Simulation summary

Crystal & Space group & Functional & V/N [Å3/atom] & observed \\
\hline
Th3S2 & I4/mmm & PBE & 26.4 & - \\
half-Heusler HfPtGe & F-43m, cubic & r²SCAN+rVV10 & 19.1 & - \\
Zn3S2F2 & I-4m2 & r²SCAN & 16.8 & - \\
ScCoNi & R3m & r²SCAN & 13.6 & - \\
lithium indium diselenide (LiInSe₂) & Pna2₁, orthorhombic & r²SCAN & 26.4 & - \\
Ba₂IrPtGa₂ & P4mm, tetragonal & r²SCAN+rVV10 & 24.5 & - \\
tetragonal perovskite lead titanate & - & r²SCAN+rVV10 & 12.7 & volume 12.67 Å³/atom (158 K, diffraction) \\
LaSeI & R-3m, rhombohedral & HSE06+D3 & 35.4 & - \\
Rh₃AsTe₃ & Cm, monoclinic & PBE & 21.2 & - \\
silver plumbite (Ag₂PbO₂) & C2/c, monoclinic & r²SCAN & 17.7 & volume 17.30 Å³/atom (diffraction) \\
Ti3Ta2Ga2C4 & R-3m & r²SCAN & 12.7 & - \\
MnNiCu & Imm2, orthorhombic & r²SCAN & 11.9 & - \\
Ca₃AsO & Pm-3m, cubic & r²SCAN & 20.4 & - \\
ThNBr & P4/nmm & r²SCAN & 22.5 & - \\
Ni₇B₂ & C2/c, monoclinic & r²SCAN & 9.3 & - \\
beta-hafnium nitride iodide & - & r²SCAN+D4 & 20.9 & - \\
ZrPtGe & F-43m, cubic & r²SCAN+rVV10 & 19.4 & ZrPtGe (Pnma): volume 16.91 Å³/atom (295 K, diffraction) \\
Rb3SbTe4 & R3c & r²SCAN+rVV10 & 41.6 & - \\
Li2TiS2 & P-3m1 & r²SCAN & 15.7 & - \\
Cs4AuH3 & Im-3m & r²SCAN+rVV10 & 30.9 & - \\
Ti₂RuPd & Fm-3m, cubic & r²SCAN+rVV10 & 14.9 & - \\
BaY₂PdO₅ & P4/mbm, tetragonal & r²SCAN & 13.9 & volume 13.78 Å³/atom (diffraction) \\
Sc₃Re & Fm-3m, cubic & PBE & 19.6 & - \\
NbAlB4 & P6/mmm & r²SCAN & 8.8 & - \\